Computed values

## RuCoInAl (P4mm)
MACE-MPA-0 (machine-learned potential) results
remark: without LO-TO splitting
maximum zone-center phonon frequency (no LO-TO splitting): 254 cm-1

## Ni₂Fe (I4/mmm)
DFT-PBEsol results
remark: without LO-TO splitting
maximum zone-center phonon frequency (no LO-TO splitting): 296 cm-1

## PtCoSi (F-43m)
SevenNet-l3i5 (machine-learned potential) results
remark: without LO-TO splitting
maximum zone-center phonon frequency (no LO-TO splitting): 311 cm-1

## MoTiN2 (R-3m)
PET-OMat-S (machine-learned potential) results
remark: without LO-TO splitting
maximum zone-center phonon frequency (no LO-TO splitting): 525 cm-1

## ZrBaTe₃ (Pnma)
DFT-PBEsol results
remark: without LO-TO splitting
maximum zone-center phonon frequency (no LO-TO splitting): 204 cm-1

## TiSiC₂ (R3m), -1% axial strain in the [0001] direction
PET-OMat-S (machine-learned potential) results
remark: without LO-TO splitting
maximum zone-center phonon frequency (no LO-TO splitting): 742 cm-1

## rock salt NbC (Fm3̄m)
WC results
remark: without LO-TO splitting
maximum zone-center phonon frequency (no LO-TO splitting): 536 cm-1
expt.: zone-centre TO phonon = 17 THz (zone-centre optical mode, TO and LO not distinguished)

## AuAg₃SrSb₂ (R3m)
MACE-MPA-0 (machine-learned potential) results
remark: without LO-TO splitting
maximum zone-center phonon frequency (no LO-TO splitting): 126 cm-1

## anatase TiO₂
DFT (LDA) results
remark: without LO-TO splitting
maximum zone-center phonon frequency (no LO-TO splitting): 643 cm-1
expt.: highest zone-centre phonon = 639 cm⁻¹ (anatase, powder, Raman)

## KRbCd2F6 (Fm-3m)
DFT-PBE results
remark: doubtful; without LO-TO splitting
maximum zone-center phonon frequency (no LO-TO splitting): 474 cm-1

## TaK₂SbO₆ (Fm3̄m)
DFT-PBE results
remark: without LO-TO splitting
maximum zone-center phonon frequency (no LO-TO splitting): 839 cm-1

## HfTiGe2 (P21/m)
PET-MAD-S 1.6 (machine-learned potential) results
remark: without LO-TO splitting
maximum zone-center phonon frequency (no LO-TO splitting): 260 cm-1

## Ga₆SeS₅ (Cm)
SevenNet-l3i5+D3(BJ) (machine-learned potential) results
remark: without LO-TO splitting
maximum zone-center phonon frequency (no LO-TO splitting): 325 cm-1

## PdCoFe₂ (P4/mmm)
SevenNet-l3i5 (machine-learned potential) results
remark: doubtful: it relaxed to a cell whose proportions differ from the given one's by over 8%; without LO-TO splitting
maximum zone-center phonon frequency (no LO-TO splitting): 217 cm-1

## HfSe₂, sheet, +2.4% in-plane uniaxial strain perpendicular to the shortest lattice vector
DFT (LDA) results
remark: without LO-TO splitting
maximum zone-center phonon frequency (no LO-TO splitting): 223 cm-1

## hawleyite (CdS), +3% [001] uniaxial strain, lateral dimensions fixed
DFT-PBEsol results
remark: without LO-TO splitting
maximum zone-center phonon frequency (no LO-TO splitting): 225 cm-1
expt.: CdS (F-43m): highest zone-centre phonon = 246 cm⁻¹ (film, 4.1 nm, 100 K, in situ resonant Raman)

## VHf₄C₅ (R3̄m)
PET-OMAD-S (machine-learned potential) results
remark: without LO-TO splitting
maximum zone-center phonon frequency (no LO-TO splitting): 690 cm-1

## Sn₂KRbO₃ (R3̄m), (0001) in-plane biaxial strain of -1%
DFT-PBE results
remark: without LO-TO splitting
maximum zone-center phonon frequency (no LO-TO splitting): 630 cm-1

## ScN (P6₃/mmc)
DFT-r2SCAN results
remark: without LO-TO splitting
maximum zone-center phonon frequency (no LO-TO splitting): 520 cm-1
expt.: ScN (Fm-3m): highest zone-centre phonon = 340.7 cm⁻¹ (film, spectroscopic ellipsometry)

## NbNaO₃ (Amm2)
DFT-PBEsol results
remark: without LO-TO splitting
maximum zone-center phonon frequency (no LO-TO splitting): 627 cm-1

## AgCuO (Cmme), +2% uniaxial strain along [001]
DFT-PBEsol results
remark: without LO-TO splitting
maximum zone-center phonon frequency (no LO-TO splitting): 676 cm-1

## B3 ZnO
PBE+D4+U results
remark: without LO-TO splitting
maximum zone-center phonon frequency (no LO-TO splitting): 396 cm-1
expt.: ZnO (P63mc): highest zone-centre phonon = 551.7 cm⁻¹ (single crystal, 10 K, inelastic neutron scattering)

## Zn₃HgS₂Se₂ (P3m1)
SevenNet-0 (machine-learned potential) results
remark: without LO-TO splitting
maximum zone-center phonon frequency (no LO-TO splitting): 292 cm-1

## MoMgSr₂O₆ (I4/m), -2.4% axial strain in the [100] direction
PET-OMat-S (machine-learned potential) results
remark: without LO-TO splitting
maximum zone-center phonon frequency (no LO-TO splitting): 782 cm-1